Crystal & Space group & Case & Functional & Remark & Result & experiment \\
\hline
Hg1 Mn3 S3 Te1 & Pmm2, #25 & - & PBEsol+DMFT & not the ground state & maximum dynamically screened moment of a d shell in the paramagnetic state 4.800 Bohr magnetons; instantaneous d-shell moment (maximum over sites) 4.821 Bohr magnetons & - \\
C4 Nb1 Zr3 & Pmmm, #47 & at the lattice parameters of NbTi$_3$C$_4$ & HISS & - & computed VBM–CBM gap 0.0 eV & - \\
Ir2 Pd1 Zr1 & P4/mmm, #123 & at the lattice parameters of ZrIr$_2$Ni & HSE12s & without LO-TO splitting & maximum zone-center phonon frequency (no LO-TO splitting) 250 cm⁻¹ & - \\
Ag1 Ni4 Sb1 & C2/m, #12 & - & MACE-MPA-0 (machine-learned potential) & - & wavenumber of the lowest-lying optical phonon at the Brillouin zone centre (negative if imaginary) 51.80 cm⁻¹ & - \\
Cd3 Mg1 Se1 Te3 & R3m, #160 & strained +2.4% in shear between [11$\bar{2}$0] and [0001] & r2SCAN meta-GGA & - & strain energy per atom 0.742 meV/atom; τ 0.300 GPa & - \\
CaAg2GeS4 & I222 & +0.75% uniaxial strain along [100] & DD-RSH-CAM & - & computed VBM–CBM gap 1.7 eV & - \\
LiInAs & P-3m1 & - & PBEsol+D3(BJ) & - & formation energy -0.4 eV atom⁻¹ & - \\
Ba2TaO4 & I4/mmm & at 2 GPa & HSE12 & - & average volume per atom 16 Å³/atom & - \\
Au1 Cu2 & Immm, #71 & - & PET-OMAD-S (machine-learned potential) & without LO-TO splitting & maximum zone-center phonon frequency (no LO-TO splitting) 198 cm⁻¹ & - \\
Au1 Ba1 & P6$_3$/mmc, #194 & - & PET-OMAD-S (machine-learned potential) & - & G$_{VRH}$ 15.27 GPa; E$_{Hill}$ 40.58 GPa; C11 52.86 GPa; C12 30.12 GPa; C13 26.09 GPa; C33 91.62 GPa & - \\
MgCdSe2 & P-4m2 & - & r2SCAN meta-GGA & - & a 4.279 angstrom; lattice parameter c 6.007 angstrom; density 4.449 g/cm^3; average nearest-neighbor distance 2.594 angstrom; minimum first-shell coordination distance d$_{min}$ of Se 2.573 angstrom; d$_{max}$ from Se to its first coordination shell 2.656 angstrom & - \\
Ca3 Ga1 O1 & Pm$\bar{3}$m, #221 & - & optB88-vdW & - & N(E) within ~0.4 eV of E$_F$ 0.582 states/eV per atom; ω$_{max}$(Γ) of the simulation cell 353.0 cm⁻¹ & - \\
Sb2 Sn1 Te4 & R$\bar{3}$m, #166 & -1% [1$\bar{1}$00] uniaxial strain & rVV10 & doubtful: the gap is so narrow that the bands may be crossed or inverted & computed VBM–CBM gap 0.1 eV & - \\
Cu3 Ti1 & Fm$\bar{3}$m, #225 & - & HSE06 hybrid DFT & without LO-TO splitting & maximum zone-center phonon frequency (no LO-TO splitting) 267 cm⁻¹ & - \\
MnAu2 & I4/mmm & - & HISS & - & N(E) within ~0.2 eV of E$_F$ 0.287 states/eV per atom; spin polarisation in the vicinity of the Fermi level -21.39 %; highest spin magnetic moment among all atomic sites 4.542 Bohr magnetons & ordered moment = 3.5 μB (for Mn) \\
antiperovskite Sr$_3$SnO & Pm$\bar{3}$m, #221 & -2.4% (001) biaxial strain & HSEsol & - & strain energy per atom 12.53 meV/atom; ⟨σ$_∥$⟩ (tension positive) -2.965 GPa & - \\
Au1 La1 Pd4 & Cmmm, #65 & - & PET-OMat-S (machine-learned potential) & - & average volume per atom 19 Å³/atom & - \\
Hg4 Pb1 Se2 Te3 & C2/m, #12 & - & r²SCAN+SOC & - & N(E) within ~0.2 eV of E$_F$ 0.354 states/eV per atom & - \\
S1 Se1 Si1 & C2/m, #12 & 1 GPa & RS-DDH & - & computed VBM–CBM gap 3.7 eV & - \\
Al6 Hf1 Ti1 & P4/mmm, #123 & - & DFT (PBEsol) & - & bulk resistivity at room temperature 10 μΩ·cm & - \\
In5GaS8 & I-4 & -1% uniaxial strain along [110] & PET-OMAD-S (machine-learned potential) & without LO-TO splitting & maximum zone-center phonon frequency (no LO-TO splitting) 325 cm⁻¹ & - \\
Ca2La2Ag2SeS5 & Cm & - & DFT (PBEsol) & without LO-TO splitting & maximum zone-center phonon frequency (no LO-TO splitting) 289 cm⁻¹ & - \\
Br6 Pb1 Rb1 Tl1 & P312, #149 & -0.75% (11$\bar{2}$0) biaxial strain & GW (G0W0 from r²SCAN) & - & computed minimum direct band gap 3.679 eV & - \\
InSbS3 & Cmc21 & +2.4% uniaxial strain along [010], other dimensions held & PBE0 & - & computed VBM–CBM gap 1.8 eV & - \\